Calculated properties

PtSn$_{3}$S$_{8}$ [R$\bar{3}$m], +0.8% biaxial strain in the (0001) plane by vdW-DF => strain energy E$_{s}$ 0.770 meV atom⁻¹, mean biaxial stress (tension positive) 0.609 GPa
bulk Janus 3R-MoSSe, -1% uniaxial strain along [11-20] by rev-vdW-DF2 => calculated band gap 0.79 eV; vs lab value: MoSSe (P3m1): optical gap 1.68 eV (film, 1 layer, photoluminescence)
GaCuI$_{4}$ [P2/m] by PET-OMAD-S+D3(BJ) (machine-learned potential) => Hill shear modulus 12.30 GPa, Young's modulus (Voigt–Reuss–Hill average) 32.72 GPa, Poisson's ratio from the Hill-averaged bulk and shear moduli 0.330
Zr2Te3Se, sheet by DFT-LDA (remark: doubtful: it includes the strain energy of another functional's geometry) => formation energy from the elements -0.91 eV atom⁻¹
SrLaGaO4 [I4mm], +1% biaxial strain in the (110) plane by GGA-PBEsol => a-axis length 3.845 Å, unit-cell parameter c 12.61 Å, crystal density 6.417 g/cm3, ⟨d$_{NN}$⟩ 2.117 Å, min. O–1NN distance 1.929 Å, longest O bond length in the first coordination shell 2.423 Å; vs lab value: unstrained SrLaGaO4 (K2NiF4 type, I4/mmm): density 6.388 g/cm³
SbS2 [C2/c] by PET-MAD-S 1.6 (machine-learned potential) => atomic volume 24.4 Å³ per atom
cubic K2SnCl6 [Fm-3m], +1.5% biaxial strain in the (001) plane by GGA-PBE => crystal density 2.501 g/cm3, ⟨d$_{NN}$⟩ 2.724 Å, min. Cl–1NN distance 2.460 Å, longest Cl bond length in the first coordination shell 2.473 Å, perpendicular strain ε$_{⊥}$ along the (001) normal -1.543 %; vs lab value: unstrained K2SnCl6 (cubic, Fm-3m): density 2.71 g/cm³
laurite (ruthenium disulphide), at 6 GPa by r²SCAN (remark: without LO-TO splitting) => highest phonon wavenumber at q = 0 (without LO–TO splitting) 450 cm^-1